Q: What does vdW-DF give for B11 TiAu in P4/nmm (+0.8% uniaxial strain along [001])?
A: The volume is 18 Å³ per atom.
As measured, unstrained TiAu (Pm-3m) has a volume of 17.23 Å³/atom (diffraction).

Task: estimate the rVV10 result for hafnium zirconium nitride (Hf2Zr3N4) in P-3m1, trigonal (remark: doubtful).
Answer: density of states within about 0.2 eV of the Fermi level 0.436 states/eV per atom

Q: What does PBEsol+DMFT give for potassium palladium mercury chloride (K2PdHg2Cl8) in C2/m, monoclinic (-1.5% (100) biaxial strain)?
A: The largest lasting moment of a d shell in the paramagnet is 0.017 μB and the largest instantaneous moment of a d shell is 0.807 μB.

Task: estimate the PET-OMAD-S (machine-learned potential) result for vanadium aluminum carbide (V5AlC2) in P-6m2, hexagonal.
Answer: volume 11 Å³ per atom

Task: estimate the revTPSS result for Ti4CN3 in Cmmm.
Answer: density of states within about 0.2 eV of the Fermi level 0.364 states/eV per atom

Task: estimate the DFT-LDA result for ordered In0.5Ga0.5Cl3 in C2, monoclinic (remark: without LO-TO splitting).
Answer: highest zone-center phonon frequency 303 cm⁻¹

Task: estimate the DFT (PBEsol) result for intermetallic YAg3Al2 in Cmmm, orthorhombic.
Answer: formation energy -0.4 eV per atom

Task: estimate the rev-vdW-DF2 result for CaYPd2Sn2 in P-3m1.
Answer: density of states within about 0.2 eV of the Fermi level 0.473 states/eV per atom

Q: What does hybrid DFT (HSE06) give for palladium platinum nickel germanide (PdPt2NiGe2) in P3m1, trigonal (at 4.5 GPa)?
A: The density of states within about 0.2 eV of the Fermi level is 0.256 states/eV per atom.

Task: estimate the DFT (r2SCAN) result for intermetallic Cr3Pd7 in C2/m, monoclinic (NM calculation).
Answer: volume 14 Å³ per atom

Task: estimate the PET-OMat-S (machine-learned potential) result for intermetallic NbRhAuZn in I-4m2, tetragonal.
Answer: formation energy -0.2 eV per atom

Task: estimate the hybrid DFT (HSE06) result for ordered Al2Sn0.5Si0.5Te in I-4, tetragonal (+1% (001) biaxial strain).
Answer: volume 29 Å³ per atom

Task: estimate the PBEsol+D3 result for barium cadmium oxide (BaCdO2) in P3121, trigonal.
Answer: mean electron effective mass 0.39 electron masses

Q: What does DFT (r2SCAN) give for intermetallic LaCu2Ga in P63/mmc, hexagonal?
A: The formation energy is -0.4 eV per atom.

Q: What does DFT (PBEsol) give for lithium silver chloride (Li2AgCl) in Cmcm, orthorhombic?
A: The density of states within about 0.2 eV of the Fermi level is 0.139 states/eV per atom.

Task: estimate the DFT (r2SCAN) result for Ge3Si3C2 in Pmm2 (-2.4% uniaxial strain along [001]).
Answer: volume 16 Å³ per atom